| Formula | Space group | Method | Result | experiment |
|---|---|---|---|---|
| C5H11CuNO7S | P21, monoclinic | r2SCAN+rVV10 | volume 8.9 Å3/atom | volume 9.38 Å³/atom (293 K, diffraction) |
| YB2C | Pbam, orthorhombic | DFT-r2SCAN | free-carrier plasma frequency 3.72 eV; root-mean-square Fermi velocity 5.20 ×10⁵ m/s; bulk resistivity × electron mean free path 20.2 ×10⁻¹⁶ Ω m²; lowest Drude plasma frequency 3.19 eV; largest principal value of ωp 4.41 eV; ρλ product along the best axis 14.7 ×10⁻¹⁶ Ω m² | - |
| Ba2In6Sn3 | P-62m | DFT-r2SCAN | average QTAIM atomic volume of Ba 30.7 Å^3; average QTAIM atomic volume of In 29.5 Å^3; average QTAIM atomic volume of Sn 36.4 Å^3 | - |
| Ra(AsF6)2 | P1, triclinic | r2SCAN+rVV10 | in-plane electron effective mass 0.88 mₑ; electron density-of-states effective mass 0.87 mₑ; effective density of states at the conduction band edge at 300 K 2e+19 cm^-3; energy of the next conduction band above the lowest one 0.74 eV; mh* 49 mₑ; mh* (DOS) 34 mₑ | - |
| TlNiInCl6 | P312, trigonal | r2SCAN+U+rVV10 | magnitude of the Ni spin magnetic moment with spin-orbit coupling 1.68 μ_B | - |
| RbK3As2O5 | Cm | DFT-r2SCAN | calculated minimum vertical gap between the valence and conduction bands 3.82 eV | - |
| NaPbF3 | R3c, rhombohedral | r2SCAN shifted to the HSE06 gap | n(0) 1.66; high-frequency dielectric constant ε∞ 2.77; RI at 589 nm 1.69; long-wavelength birefringence 0.005; refractive-index anisotropy at 589 nm 0.005; Abbe number Vd 35 | - |
| K2Ag2ThS4 | C2/m, monoclinic | r2SCAN+rVV10 shifted to the HSE06 gap | refractive index along c* at a wavelength of 589 nm 2.34; index of refraction along b at a wavelength of 589 nm 2.48; real part of the refractive index for E ∥ a at 589 nm 2.52 | - |